Li2NiSn (space group F-43m) was studied in r2SCAN, where its density equals 5.53 g/cm³, its energy above the convex hull of competing phases equals 17 meV/atom, its atomisation energy per atom equals 3.09 eV atom⁻¹ and its density of states at the Fermi level equals 0.42 per eV per atom.
Within rev-vdW-DF2, RuTh₂I₂ (space group No. 164) is found to have a net spin moment of 0.00 Bohr magnetons per atom.
LiAuO₂H₂ (space group No. 72) was studied in r2SCAN+D4, where its density equals 5.98 g/cm³ and its energy above the convex hull of competing phases equals 83 meV/atom.
Within r2SCAN+rVV10, AlPS4 (space group I222) is found to have a largest principal effective mass of holes of 3.934 m₀ and a splitting between the top two valence bands at the VBM of 0.99 eV.
Within r2SCAN, Au₄Mg₂Sr (space group No. 139) is found to have a density of 10.69 g/cm³, an energy above the convex hull of competing phases of 22 meV/atom, an atomisation energy per atom of 3.37 eV atom⁻¹ and a density of states at the Fermi level of 0.22 per eV per atom.
Within r2SCAN, ScRh3B2 (space group P-62m) is found to have a net spin moment of 0.00 Bohr magnetons per atom.
LiBeF₃ (lithium trifluoroberyllate) (space group No. 161) was studied in r2SCAN+rVV10, where its calculated energy band gap equals 8.46 eV.
Co₃LuB₂ (space group No. 191) was studied in r2SCAN, for the best-conducting or the mean polarisation, where its E_pl of the lowest plasmon mode (best-conducting or average polarization) equals 13.90 eV.
PtThSi (space group No. 194) was studied in r2SCAN, where its net spin moment equals 0.00 Bohr magnetons per atom.
Within r2SCAN+rVV10, TiCs₂O₂F₂ (space group No. 44) is found to have a calculated minimum direct band gap of 4.07 eV.
Within r2SCAN, LiGe (space group No. 88) is found to have a bulk modulus of 45 GPa.
Within r2SCAN, TaBO₄ (tantalum borate) (space group No. 88) is found to have an average volume per atom of 8.1 Å3/atom. Experiment gives TaBO4 (I41/amd) a volume of 8.82 Å³/atom (diffraction).
Ba2CaSeO6 (space group Fm-3m) was studied in r2SCAN, where its density equals 5.89 g/cm³, its energy above the convex hull of competing phases equals -58 meV/atom and its atomisation energy per atom equals 4.95 eV atom⁻¹.
Within HSE06, CHAsO (space group No. 31) is found to have a calculated minimum direct band gap of 3.80 eV.
Within PBE, Fe₄YLaB₄ (space group No. 123) is found to have a net spin moment of 0.00 Bohr magnetons per atom.
VMo3C4 (space group R3m) was studied in r2SCAN, where its formation enthalpy equals -0.23 eV atom⁻¹.